DFT results

## Pt1 S1 Si1 in Pca21, orthorhombic
r2SCAN meta-GGA results
mean electron mass: 0.30 electron masses

## Cu3 Pt1 Y2 in Pmm2, orthorhombic
r2SCAN meta-GGA results
bulk modulus: 98 GPa

## Ga1 Pt2 Y1 in P63/mmc, hexagonal
r2SCAN meta-GGA results
wavelength (dip in reflectance): 410 nm
reflectance (dip in reflectance): 38 %

## CoAgZn6 in Pmm2
r2SCAN meta-GGA results
energy of formation: 0.00 eV per atom

## EuIr4In2Ge4 in I-42m
r²SCAN+U results
mean spins with what they induce (Eu): 6.99 μB

## Al1 Cu4 Ga1 Ti2 in P4/mmm, tetragonal
r2SCAN meta-GGA results
electrons per atom (filled shells, Ti 3d): 3.1
band centre from the Fermi level (filled shells, Ti 3d): -2.38 eV
electrons per atom (filled shells, Cu 3d): 9.7
band centre from the Fermi level (filled shells, Cu 3d): -4.02 eV
electrons per atom (filled shells, Ga 4s): 1.2
band centre from the Fermi level (filled shells, Ga 4s): -7.78 eV

## Ag1 Br4 Rb1 Tl2 in Cmcm, orthorhombic
r²SCAN+rVV10 results
energy above hull: 42 meV/atom
cohesive energy: 2.88 eV/atom
density: 5.49 g/cm³
formation energy with spin-orbit coupling: -1.006 eV/atom

## Cs1 I6 Pu1 V1 in P312, trigonal
r²SCAN+U results
band centre from the valence band top (filled shells, V 3d): -0.67 eV
electrons per atom (filled shells, I 5p): 5.4
band centre from the valence band top (filled shells, I 5p): -1.86 eV

## tetragonal dichromium boride
r2SCAN meta-GGA results
volume: 9.2 Å³ per atom
experimental value: volume 9.67 Å³/atom (diffraction)

## K1 Li6 O6 Ru1 in R-3m, rhombohedral
r2SCAN meta-GGA results
energy above hull: 0.0 meV/atom
cohesive energy: 4.26 eV/atom
density: 3.40 g/cm³

## C10H10Br2Cl4CoN2 in P-1, triclinic
r²SCAN+rVV10 shifted to the HSE06 gap results
onset of direct absorption at 1 per μm: 3.75 eV
theoretical onset above band gap: 0.37 eV
onset of direct absorption at 10 per μm: 5.32 eV
direct absorption at 589 nm: 0.00 per μm
efficiency of an ideal solar cell 0.5 μm thick by direct absorption: 0.7 %

## Au1 Cs1 O1 in I4/mmm, tetragonal
r²SCAN+rVV10 results
distance to the next valence band: 0.68 eV

## C2H8AgAsF6N2 in Pnma, orthorhombic
r²SCAN+rVV10 results
electrons per atom (filled shells, As 4p): 0.9
band centre from the valence band top (filled shells, As 4p): -8.33 eV
electrons per atom (filled shells, N 2p): 4.0
band centre from the valence band top (filled shells, N 2p): -5.75 eV
electrons per atom (filled shells, H 1s): 0.6
band centre from the valence band top (filled shells, H 1s): -6.15 eV

## Eu2AmTaO6 in P21/c
r2SCAN meta-GGA results
electron density of states mass: 13 m_e
effective density of conduction states at 300 K: 1.2e+21 per cm³
distance to the next conduction band of its spin: 0.00 eV
distance to the conduction bottom of the other spin: 1.20 eV
hole mass: 33 m_e
hole density of states mass: 12 m_e

## Y2Rh4GaSi3 in P-4m2
r2SCAN meta-GGA results
mean Bader charge (Y): 1.80 e
mean Bader charge (Rh): -1.30 e
mean Bader charge (Ga): 0.30 e
mean Bader charge (Si): 0.43 e

## Ce2 Pb1 Rb2 S6 in C2/m, monoclinic
r²SCAN+rVV10 results
mean Bader basin volume (Rb): 28.9 Å³
mean Bader basin volume (Pb): 25.2 Å³
mean Bader basin volume (Ce): 18.7 Å³
mean Bader basin volume (S): 33.9 Å³

## Na2 Se4 Ti1 U1 in P2/m, monoclinic
r2SCAN meta-GGA results
magnetisation: 0.24 T

## Ca1 Ga5 Sc4 in P4/mmm, tetragonal
r2SCAN meta-GGA results
bulk modulus: 71 GPa

## Sc3Au4Zn2In2 in P-3m1
r2SCAN meta-GGA results
electrons per atom (filled shells, In 5s): 1.3
band centre from the Fermi level (filled shells, In 5s): -5.53 eV
electrons per atom (filled shells, In 5p): 2.3
band centre from the Fermi level (filled shells, In 5p): -3.17 eV

## Co1 Ge2 Rh1 Sr1 in I-4m2, tetragonal
r2SCAN meta-GGA results
quadrupole coupling size (Co): 29.8 MHz
highest NQR line (Co): 6.38 MHz
field gradient Vzz (Rh): -0.95 ×10²¹ V/m²
field gradient's asymmetry (Rh): 0.36
field gradient Vzz (Ge): 7.42 ×10²¹ V/m²
field gradient's asymmetry (Ge): 0.13

## B4 La1 Ru4 in P42/n, tetragonal, recoil-free γ-ray resonance absorption by ruthenium-99
r2SCAN meta-GGA results
isomer shift against Ru metal (Ru): -0.13 mm/s
quadrupole coupling (Ru): 0.52 mm/s
field gradient Vzz (Ru): 6.77 ×10²¹ V/m²
field gradient's asymmetry (Ru): 0.54

## C22H24N2O6S in P1
r²SCAN+rVV10 results
elastic constant (C44): 7.3 GPa
elastic constant (C55): 6.3 GPa
elastic constant (C66): 4.3 GPa
elastic constant (C14): -1.0 GPa
elastic constant (C15): 0.9 GPa
elastic constant (C16): -0.2 GPa

## BiNi2FeO6 in R3
r²SCAN+U results
bulk modulus: 180 GPa

## Ca2Pt2In3Ge in Cm
r2SCAN meta-GGA results
resistivity times mean free path along worst axis: 23.6 ×10⁻¹⁶ Ω m²